Simulation summary

| crystal | symmetry | case | method | remark | result | observed |
|---|---|---|---|---|---|---|
| iridium platinum silicide (IrPt3Si4) | Pm, #6 | +2.4% (010) biaxial strain | GGA-PBE | - | density of states within about 0.2 eV of the Fermi energy 0.254 states/eV per atom; energy relative to the unstrained structure 13.35 meV atom⁻¹; mean biaxial stress (tension positive) 5.451 GPa | - |
| scandium gallium nitride (ScGa2N3) | P3m1, #156 | - | LDA | - | calculated band gap 2.26 eV | - |
| strontium niobium lead oxide (Sr2NbPbO6) | P4/mmm, #123 | - | LDA | - | density of states within about 0.2 eV of the Fermi energy 0.085 states/eV per atom | - |
| InAl2P3 | Pmm2 | +3% uniaxial strain along [010] | r²SCAN | - | longest P–neighbour distance in the first coordination sphere 2.561 angstrom; average lateral strain -0.799 % | - |
| GeInScTe4 | I-4m2, #119 | - | GGA-PBEsol | - | density ρ 6.094 g/cm³; average nearest-neighbor distance ⟨d_NN⟩ 2.904 angstrom; lattice parameter along the a axis 5.839 angstrom; lattice constant c 11.87 angstrom; mean Sc-site bond distance (CN = 6) 2.919 angstrom | - |
| Ag6SnSb | Pmm2 | +3% biaxial strain in the (001) plane | GGA-PBE | - | density of states within about 0.2 eV of the Fermi energy 0.277 states/eV per atom; mean biaxial stress (tension positive) 2.276 GPa | - |
| Al2As5B2Ga | Imm2, #44 | under uniaxial strain of -3% in the [100] direction, other dimensions fixed | mBJ | - | directionally averaged hole effective mass (harmonic mean) 0.298 m₀ | - |
| BC8 elemental silicon | - | - | LDA | - | volume per atom 18.0 Å^3/atom | volume 18.26 Å³/atom (diffraction) |
| GeS | - | sheet | HSEsol | - | calculated band gap 1.78 eV | - |
| hafnium zirconium molybdenum nitride (HfZrMo2N4) | Cm, #8 | - | PET-OMat-S (machine-learned potential) | - | formation energy per atom -1.04 eV/atom | - |
| scandium aluminum nitride (ScAlN2) | Fd-3m, #227 | - | LDA | - | ΔE relative to the P4/mmm configuration -105.8 meV atom⁻¹ | - |
| quartz-type germanium(IV) oxide | - | - | GGA-PBEsol | - | formation energy per atom -1.68 eV/atom | formation enthalpy -551 kJ/mol, or -1.904 eV/atom (hexagonal, 298 K) |
| tungsten molybdenum carbide (WMo3C4) | Imm2, #44 | +4.5% shear deformation between [001] and [010] | GGA-PBEsol | - | average nearest-neighbor distance ⟨d_NN⟩ 2.138 angstrom; shortest C–neighbor distance in the first coordination shell 2.133 angstrom; longest C–neighbour distance in the first coordination sphere 2.243 angstrom | - |
| BaSrHfSnO6 | F-43m | - | GGA-PBE | - | CBM effective mass 0.35 m₀ | - |
| Al6Ga2NP7 | Cm, #8 | +3% shear deformation between [001] and [010] | PW91 | - | calculated band gap 0.61 eV | - |
| BeBrCl | Ima2, #46 | - | GLLB-SC | - | CBM effective mass 0.54 m₀ | - |
| MoS2Te2W | - | nanosheet | GGA-PBE | doubtful | E_vac − E_CBM 3.22 eV | - |
| CsLaNF | R3m | +3% uniaxial strain along [11-20] | GGA-PBEsol | - | calculated band gap 1.35 eV | - |
| Cd2SeTe | R3m, #160 | +3% (0001) biaxial strain | PBE0@PBE | - | calculated minimum direct energy gap 1.450 eV | - |
| lead hafnium tantalum oxide (Pb2HfTaO6) | P4/mmm, #123 | - | GGA-PBEsol | - | calculated band gap 0.00 eV | - |
| AlB2-type TaB2 | P6/mmm | - | GGA-PBE | - | lowest optical phonon frequency at Γ (imaginary shown as negative) 401.6 1/cm | - |
| TaNb2VO10 | Amm2 | - | HSE | - | calculated minimum direct energy gap 3.338 eV | - |
| alpha-quartz silicon(IV) oxide | - | - | LDA | - | volume per atom 12.3 Å^3/atom | volume 12.54 Å³/atom (diffraction) |
| lead aluminum tantalum oxide (Pb2AlTaO6) | P4/mmm, #123 | - | LAK | - | formation energy per atom -2.55 eV/atom | - |